{"compound": "InGaS3", "space_group": "C2/m, No. 12", "measured": "InGaS3 (P61): band gap 2.73 eV (imaging spectroscopic ellipsometry)", "method": "PBEsol", "calculated band gap [eV]": 0.69}
{"compound": "InAlP2", "space_group": "P-4m2, No. 115", "system": "uniaxial strain ∥ [001]: -1%", "measured": "In0.5Al0.5P (zincblende random alloy, F-43m): smallest direct gap 2.6 eV (film, low-temperature optical absorption)", "method": "HSE06", "calculated band gap [eV]": 2.35}
{"compound": "tausonite (SrTiO3)", "system": "+3% biaxial (001) strain at constant perpendicular cell length", "measured": "unstrained SrTiO3 (Pm-3m): band gap 3.2 eV (298 K)", "method": "PBE", "calculated band gap [eV]": 1.74}
{"compound": "MnGe", "space_group": "P2_13, No. 198", "system": "-0.75% (001) biaxial strain", "measured": "unstrained MnGe (P213): band gap 0 eV (a metal, no gap)", "method": "PBE", "calculated band gap [eV]": 0.00}